Calculated properties

Compound; Space group; System; Theory; Remark; Result; lab value
WVO₅; C2/c; -; MACE-MPA-0 (machine-learned potential); doubtful: it relaxed to a cell whose proportions differ from the given one's by over 8%; lowest zone-centre optic mode frequency (negative when imaginary) -150.6 cm^-1; -
tetragonal Cr₂B; -; [001] axis strained uniaxially by +2%; HSE06 hybrid DFT; -; "average DOS within approximately ±0.2 eV of the Fermi level 0.392 states/eV per atom; strain energy per atom 4.957 meV/atom; uniaxial stress (tension positive) 8.232 GPa"; -
Np; P4/nmm; +3% biaxial strain in the (001) plane, other dimensions held; v2-sregTM; -; average DOS within approximately ±0.2 eV of the Fermi level 2.512 states/eV per atom; -
hexagonal diamond Si; P63/mmc; +1.5% shear strain between [0001] and [1-100]; DFT (PBEsol); -; "strain energy per atom 0.663 meV/atom; shearing stress 0.705 GPa"; -
SrMgZnSi2; P42/mmc; -; PET-OMat-S (machine-learned potential); -; volume 21.0 Å³ per atom; -
IrCoRu₆; Pm3̄; -; MACE-MPA-0 (machine-learned potential); -; volume 14.1 Å³ per atom; -
InAlO2; Cm; -; MACE-MPA-0 (machine-learned potential); -; "Voigt–Reuss–Hill shear modulus 13.09 GPa; VRH Young's modulus 32.41 GPa; Poisson's ratio (Voigt–Reuss–Hill average) 0.238; aggregate compressional wave velocity V_P 3.091 km/s; S-wave velocity of the polycrystalline material 1.812 km/s; Θ_D (elastic) 227.8 K"; -
SiO₂; P6₃22; [0001] axis strained uniaxially by -2.4%; PET-OMat-S (machine-learned potential); -; volume 16.1 Å³ per atom; unstrained SiO2 (P3221): volume 12.58 Å³/atom (298 K, diffraction)
W3Mo4; I4/mmm; -; DFT-LDA; -; calculated bandgap 0.00 eV; -
Ga₂Fe₃Si₄; Cmcm; -; HISS; -; average DOS within approximately ±0.4 eV of the Fermi level 0.120 states/eV per atom; -
Al₃ScP₄S₁₂Se₄; P1; -; DFT (PBEsol); -; calculated bandgap 1.55 eV; -
GaNiF₅; Immm; fixed ZnGaF₅ cell; r2SCAN meta-GGA; -; "average nearest-neighbour interatomic distance 1.883 angstrom; mean Ni-site bond distance (CN = 2) 1.895 angstrom"; -
Cd₄Mg₂Se₂S₃Te; Cm; -; HSE06 hybrid DFT; -; "lattice parameter a 22.07 angstrom; lattice constant b 4.261 angstrom; c-axis lattice parameter 7.392 angstrom; calculated density 4.461 g cm⁻³; average nearest-neighbour interatomic distance 2.548 angstrom; angle between the a and c axes of the conventional cell 109.5 °"; -
Bi₃SbTe₃; P2₁/m; -; PET-OMAD-S (machine-learned potential); without LO-TO splitting; ω_max(Γ) 132 cm^-1; -
NaIn4I5; R-3m; -; HSE06 hybrid DFT; -; "lattice parameter a 4.872 angstrom; c-axis lattice parameter 60.88 angstrom; calculated density 4.445 g cm⁻³; average nearest-neighbour interatomic distance 3.447 angstrom; shortest Na–neighbor distance in the first coordination shell 3.318 angstrom; maximum distance from Na to its first-shell neighbors 3.318 angstrom"; -
AlB₆N₇; R3; -; HSE06 hybrid DFT; -; calculated bandgap 5.35 eV; -